DFT results

- ordered Sr3Si0.5Ge0.5O (Imm2, no. 44): hybrid DFT (HSE06) density 4.265 g/cm³, mean distance to the nearest neighbour 2.671 Å, lattice constant a 7.113 Å, lattice constant b 10.08 Å, lattice constant c 7.149 Å, mean distance from Si to its 12 nearest neighbours 3.574 Å
- BaGa2O4 (P2_1, no. 4): vdW-DF2 volume 17.1 Å³/atom
- Pb3Sn3S4Se2 (P3m1, no. 156): DFT (LDA) bulk modulus 61 GPa
- alpha-MoB: HSE12 (remark: without LO-TO splitting) top optical phonon 692 cm-1
- NbRhCo4 (F-43m, no. 216): PBEsol+DMFT theoretical band gap 0.00 eV
- LiLaNI (R3m): DFT (PBEsol) volume 23.0 Å³/atom
- ordered Ga0.75Al0.25Sb (P3m1, no. 156): DFT (r2SCAN) density 5.179 g/cm³, mean distance to the nearest neighbour 2.657 Å, lattice constant a 4.330 Å, lattice constant c 14.28 Å, mean distance from the Sb site to its 4 nearest neighbours 2.660 Å
- zinc-blende AlN: DFT (r2SCAN) mean electronic relative permittivity 4.256, long-wavelength refractive index (mean over directions) 2.063, birefringence (extraordinary less ordinary index) 0.000; vs lab value: electronic permittivity = 4.2 (zinc blende); AlN (P63mc): refractive index = 2.1 (infrared)
- SrCd2InSn (Fmm2, no. 42): PET-OMAD-S (machine-learned potential) highest zone-centre vibration of the computed cell 181.2 cm⁻¹
- Hg2MgZn3S4Se2 (Pm, no. 6): mBJ hole mass (harmonic mean over directions) 0.471 m_e
- Ru3Si2 (P-3m1): hybrid DFT (HSE06) (remark: doubtful: it includes the strain energy of another functional's geometry) energy of formation -0.41 eV/atom
- Cd2Hg2ZnSe5 (Cm), +1.5% biaxial strain in the (001) plane: DFT (r2SCAN) (remark: without LO-TO splitting) top optical phonon 203 cm-1
- Li2AgAsS4 (I-42m, no. 121): DFT (LDA) energy of formation -0.65 eV/atom
- ordered CuInS0.5Te0.5Se (C2, no. 5): DFT (PBEsol) energy of formation -0.38 eV/atom
- RbRhTe2 (R-3m, no. 166): DFT (PBEsol) lowest optical phonon at the zone centre (negative if imaginary) 63.04 cm⁻¹
- Ca2ScNbO6 (R-3): mBJ (remark: doubtful) mean electron mass 1.13 m_e
- Co6SiGe2 (P-62m): DFT (PBEsol) (remark: without LO-TO splitting) top optical phonon 393 cm-1
- beta-Ga2O3: DFT (r2SCAN) (remark: without LO-TO splitting) top optical phonon 762 cm-1; vs lab value: highest zone-centre phonon = 766.7 cm⁻¹ (monoclinic beta, single crystal, 300 K, Raman scattering)
- CsK2InCl6 (R3, no. 146), -2% biaxial strain in the (0001) plane: DFT (r2SCAN) volume 34.2 Å³/atom
- YScIn2N4 (I-4m2, no. 119): DFT (PBEsol) volume 12.7 Å³/atom
- TaWS3Te (P3m1, no. 156), +1% uniaxial strain along [1-100]: r2SCAN+D3(BJ) (remark: without LO-TO splitting) top optical phonon 398 cm-1
- Na2GeBr4 (Cmmm, no. 65): DFT (r2SCAN) volume 29.5 Å³/atom
- BaCa2Ag (P4/mmm): MACE-MPA-0 (machine-learned potential) (remark: without LO-TO splitting) top optical phonon 148 cm-1
- Ba2CoIr3Cu2 (Pm, no. 6): r2SCAN+rVV10 net moment 0.32 μB/atom
- Cd4ZnTe5 (Imm2): PET-MAD-S 1.6 (machine-learned potential) lowest optical phonon at the zone centre (negative if imaginary) 27.97 cm⁻¹, mean lattice thermal conductivity at 300 K 4.107 W/(m K), mean lattice thermal conductivity at 300 K with a single isotope of each element 4.160 W/(m K)
- Sn4MgSe2Te3 (R3m), on the lattice of Pb4MgSe2Te3: DFT (PBEsol) lowest optical phonon at the zone centre (negative if imaginary) 31.22 cm⁻¹
- LaRu2AsP (I4mm, no. 107): PBEsol+DMFT largest lasting moment of a d shell in the paramagnet 0.053 μB, largest instantaneous moment of a d shell 1.456 μB, mass enhancement of the quasiparticles 1.069
- LiGeAs (R-3m, no. 166), on the lattice of LiSnAs: r2SCAN+rVV10 (remark: without LO-TO splitting) top optical phonon 290 cm-1
- YSbO3 (R3m, no. 160): DFT (PBEsol) theoretical band gap 3.43 eV
- ordered Mg0.4Hg0.4Zn0.2S (R3m, no. 160), -1.5% biaxial strain in the (11-20) plane: r2SCAN+rVV10 theoretical band gap 0.89 eV
- hexagonal-diamond Ge (P6_3/mmc, no. 194): AM05 lowest optical phonon at the zone centre (negative if imaginary) 50.48 cm⁻¹
- CaPtZnAl2 (I4mm): DFT (r2SCAN) density of states within about 0.2 eV of the Fermi level 0.459 states/eV per atom, Drude plasma energy (mean over directions) 6.019 eV, Drude plasma energy (in the basal plane) 6.351 eV, Drude plasma energy (along c) 5.292 eV, resistivity times mean free path, ρλ (mean over directions) 10.60 10⁻¹⁶ Ω m², resistivity times mean free path, ρλ (in the basal plane) 9.461 10⁻¹⁶ Ω m²